compound, symmetry, system, functional, remark, result, measured
ordered SnS1.25Se0.75, -, 2D sheet, SCAN, -, computed smallest direct gap 1.344 eV, -
monoclinic manganese iron silver oxide Mn3Fe4AgO12, C2/m, -, PBE+U, -, atomic volume 10.7 Å3/atom, -
tetragonal ditantalum boride (Ta2B), I4/mcm, on the lattice of Mo2B, revTPSS, -, density of states within about 0.2 eV of the Fermi energy 0.433 states/eV per atom, -
CdCoBr4, -, "sheet, +2% biaxial strain in its plane", r²SCAN, -, magnetic moment 0.50 μB/atom, -
rhombohedral potassium lithium osmium oxide K2LiOs2O6, R-3, -2.4% uniaxial strain along [0001], SevenNet-l3i5 (machine-learned potential), -, ΔE vs. the undeformed cell 2.645 meV per atom; applied uniaxial stress (σ > 0 for tension) -2.509 GPa, -
monoclinic TiHfSi8C10, Cm, -, PBE, -, atomic volume 11.3 Å3/atom, -
CsCl-type MnNi, -, +1% biaxial strain in the (001) plane, LDA, -, atomic volume 11.4 Å3/atom, unstrained MnNi (Pm-3m): volume = 13.23 Å³/atom (diffraction)
orthorhombic CuH2AsO4, Pna21, -0.5% uniaxial strain along [010], PET-OMAD-S (machine-learned potential), -, ΔE vs. the undeformed cell 0.040 meV per atom; applied uniaxial stress (σ > 0 for tension) -0.178 GPa, -
rhombohedral lead strontium zirconium oxide PbSrZr2O6, R3m, -, SevenNet-0 (machine-learned potential), -, formation energy per atom -2.85 eV per atom, -
Sn3GeSi2N8, Pm, -1% biaxial strain in the (100) plane, HSE06@PBE, -, computed smallest direct gap 2.334 eV, -
tetragonal SnCd4S3Te2, I4mm, on the lattice of Pb4SnS3Te2, r²SCAN, -, density of states within about 0.2 eV of the Fermi energy 0.100 states/eV per atom, -
LaSb2, Cmcm, +0.5% biaxial strain in the (001) plane, PBEsol, -, lattice parameter a 4.494 Å; b-axis lattice constant 17.30 Å; c 4.403 Å; ρ_calc 7.422 g/cm^3; nearest-neighbor distance averaged over all atoms 3.159 Å; shortest bond length from La to its first coordination sphere 3.226 Å, -
TiPBr, -, "sheet, +3% uniaxial strain in its plane, at right angles to a shortest lattice vector", optB88-vdW, doubtful, density of states within about 0.2 eV of the Fermi energy 0.156 states/eV per atom, -
orthorhombic tellurium tetrafluoride (TeF4), P212121, +3% shear strain between [001] and [010], PBE+D3(BJ), -, nearest-neighbor distance averaged over all atoms 1.961 Å; shortest bond length from Te to its first coordination sphere 1.883 Å; longest Te–X distance (X = first-shell neighbor) 2.218 Å, -
Ti3SiO8, C2/m, -, GFN1-xTB (tight binding), -, computed smallest direct gap 1.485 eV, -
tetragonal perovskite calcium manganite, -, -, r²SCAN, doubtful, hole effective mass (harmonic mean over directions) 1.471 m₀, -